Q: What does r2SCAN0 give for LiBF4 in Pmn21?
A: The calculated band gap is 12.94 eV.

Q: What does HSE06 give for Cs₃Sn₂Br₉ in P3m1?
A: The calculated band gap is 1.21 eV.

Q: What does r2SCAN+D4 give for Ag2PS3 in P-1?
A: The volume is 21.6 Å³ per atom.
When Ag2PS3 (P212121) is measured, the volume is 20.21 Å³/atom (diffraction).

Task: estimate the r2SCAN result for TaNiSi in P-62m.
Answer: energy of formation -0.61 eV per atom